Calculations on VTl₃Se₄ (space group I-43m) with revTPSS (remark: doubtful) yield a hole effective mass mh* harmonically averaged over directions of 0.843 m0.

With GGA-PBEsol, we obtain for Pt₂TiSe₆ (space group P-3m1) a density of states within about 0.2 eV of the Fermi energy of 0.262 states/eV per atom.

Calculations on Zn₂Hg₂S₃Se (space group P3m1) with SevenNet-0 (machine-learned potential) yield a K0 of 53 GPa.

With GGA-PBE, we obtain for SiSn (space group C2/c) ((001) plane strained biaxially by +1%) a lowest optical-branch frequency at the BZ center (negative for an imaginary mode) of 57.46 cm-1.

With rev-vdW-DF2, we obtain for α-GeSe (space group Pnma) (-4.5% uniaxial strain along [001]) an electron effective mass m* of 0.23 m0.

Calculations on V2SSe3 (space group P3m1) with LDA yield a density of states within about 0.2 eV of the Fermi energy of 0.988 states/eV per atom, a spin polarization near EF of -8.89 % and a maximum local spin moment of 0.211 μB.

With r²SCAN, we obtain for CaYSbS (space group P4/mmm) a volume of 27.2 Å3/atom.

Calculations on spinel CdIn2O4 (space group Fd-3m) with GGA-PBE yield a computed smallest direct gap of 0.988 eV.

Calculations on MgZn3S4 (space group P3m1) (+3% biaxial strain in the (0001) plane) with GGA-PBEsol yield a strain energy of 14.11 meV atom⁻¹ and a mean in-plane stress σ∥ (positive = tensile) of 3.741 GPa.

Calculations on Al₃Sc₂BN₆ (space group Cm) with r²SCAN (remark: doubtful: it includes the strain energy of another functional's geometry) yield a formation enthalpy of -1.38 eV/atom.

Calculations on silicon carbide (space group P-6m2) ([1-100] axis strained uniaxially by +1%) with r²SCAN+rVV10 yield a volume of 14.1 Å3/atom. Measurements on unstrained SiC (R3m) find a volume of 10.33 Å³/atom (diffraction).

With r²SCAN, we obtain for TaCsS₃ (space group P6₃mc) ((0001) plane strained biaxially by -2%) a strain component in the direction normal to (0001) of 0.220 %.